First-principles data

Ti₂Ta (Fd3̄m) by r2SCAN => net magnetic moment 0.69 μB/atom
Fe3RhSi4 (R3) by r2SCAN (remark: doubtful) => elastic constant C44 101.9 GPa, Poisson's ratio (Hill average) 0.350, longitudinal speed of sound in a polycrystal 6.596 km/s, transverse speed of sound in a polycrystal 3.169 km/s, elastic Debye temperature 470.1 K
SnMgLi₂Te₄ (I4̄) by WC => bulk modulus 25 GPa
Hg₂Pb₂SSe₃ (P3m1) by PBEsol => hole mass (harmonic mean over directions) 0.513 m_e
Ta₂CaKO₆ (Fm3̄m) by PBEsol => Poisson's ratio (Hill average) 0.283, longitudinal speed of sound in a polycrystal 6.986 km/s, transverse speed of sound in a polycrystal 3.845 km/s, elastic Debye temperature 547.2 K
AlCu₃Ag₄ (I4/mmm) by r2SCAN => density 9.112 g/cm³, mean distance to the nearest neighbour 2.718 Å, lattice constant a 3.957 Å, lattice constant c 15.11 Å, mean distance from the Ag site to its 12 nearest neighbours 2.756 Å
chalcopyrite AlCuS₂ (I4̄2d), +2% (110) biaxial strain by MACE-MPA-0 (machine-learned potential) => volume 19.3 Å³/atom; vs experiment: unstrained AlCuS2 (I-42d): volume = 18.57 Å³/atom (diffraction)
InSiO (R3̄m) by MACE-MPA-0 (machine-learned potential) => formation energy -0.74 eV/atom
CdSn4Te5 (I4/mmm) by TPSS (remark: doubtful: it includes the strain energy of another functional's geometry) => formation energy -0.31 eV/atom
Mg₆Si₂NF (Fm3̄m) by r2SCAN => density 2.520 g/cm³, mean distance to the nearest neighbour 2.264 Å, lattice constant a 8.524 Å, mean distance from the Mg site to its 2 nearest neighbours 2.131 Å
Zr6RuC (P-1) by MACE-MPA-0 (machine-learned potential) => shear modulus (Hill average) 37.44 GPa, Young's modulus (Hill average) 101.4 GPa, Poisson's ratio (Hill average) 0.354, longitudinal speed of sound in a polycrystal 4.841 km/s, transverse speed of sound in a polycrystal 2.301 km/s, elastic Debye temperature 286.9 K
Cu2TiF6 (P-31m) by r2SCAN => volume 11.8 Å³/atom
MnMoAs (P4/nmm), -3% uniaxial strain parallel to [100] by EV93 => calculated band gap 0.00 eV
Co₅NiGe₃ (P6₃/mcm), at p = 4 GPa by PBEsol => lattice constant a 6.839 Å, lattice constant c 4.908 Å, density 9.543 g/cm³, mean distance to the nearest neighbour 2.335 Å, shortest distance from Ge to its first shell of neighbours 2.276 Å, longest distance from Ge to its first shell of neighbours 2.665 Å
C₂₀H₁₆Cl₄Cu₄P₄ (P1̄) by HSE06+D3(BJ) (remark: doubtful) => mean electron effective mass 3.11 m_e
Mo₂NbTe₆ (P6̄m2) by HSE06 => density of states within about 0.2 eV of the Fermi level 0.260 states/eV per atom
Sn₂LaCsO₆ (P4/mmm), -1% uniaxial strain parallel to [001] by r²SCAN+rVV10 (remark: doubtful) => hole mass (harmonic mean over directions) 2.155 m_e
Zn₆PbTe₇ (R3m) by HSE06 => calculated band gap 1.18 eV
Sn5Ge3O8 (P4mm), -0.75% biaxial strain in the (001) plane by HSE06@PBE => calculated band gap 0.58 eV
ordered GeSe₀.₅Te₀.₅, ultrathin sheet by LDA => electron affinity 3.97 eV
CoV₆Si₇ (P4/mmm) by HSE06 => formation energy -0.32 eV/atom
ScSe₂ (Pmmn) by r2SCAN => formation energy -1.45 eV/atom
Zn₃Mg₂S₂Se₃ (Imm2), +1% (010) biaxial strain by r2SCAN => mean electron effective mass 0.19 m_e
CuFr₂Cl₅ (P4/mmm), +1.5% (001) biaxial strain by HSE06 (remark: doubtful: the k-mesh, or the interpolation on it, may be too coarse) => largest spin moment on one atom 0.403 μB
Ni₃Zr₂ (Cmce) by r2SCAN => volume 15.2 Å³/atom
PbCu₂BeTe₄ (I4̄) by WC (remark: doubtful: it includes the strain energy of another functional's geometry) => formation energy -0.11 eV/atom
Ag7Cu (P4/mmm) by vdW-DF3-opt2 (remark: doubtful: it includes the strain energy of another functional's geometry) => formation energy 0.03 eV/atom
TaNb3C4 (Pm-3m) by PET-MAD-S 1.6 (machine-learned potential) (remark: without LO-TO splitting) => highest zone-center phonon frequency 481 cm-1
Al₄CuNi₂ (I4/mmm) by r2SCAN => bulk modulus 124 GPa
Ga₄InP₄Sb (Imm2) by PET-MAD-S 1.6+D3(BJ) (machine-learned potential) => shear modulus (Hill average) 40.25 GPa, Young's modulus (Hill average) 101.5 GPa, Poisson's ratio (Hill average) 0.261, Vickers hardness (empirical estimate) 6.077 GPa, longitudinal speed of sound in a polycrystal 5.111 km/s, transverse speed of sound in a polycrystal 2.908 km/s
Al7AsSb6 (I-4m2) by HSE06 => formation energy -0.32 eV/atom
In₂BaO₄ (R3̄m), +5.4% [11̄00]/[112̄0] shear strain by r²SCAN+D3(BJ) (remark: doubtful) => hole mass (harmonic mean over directions) 2.574 m_e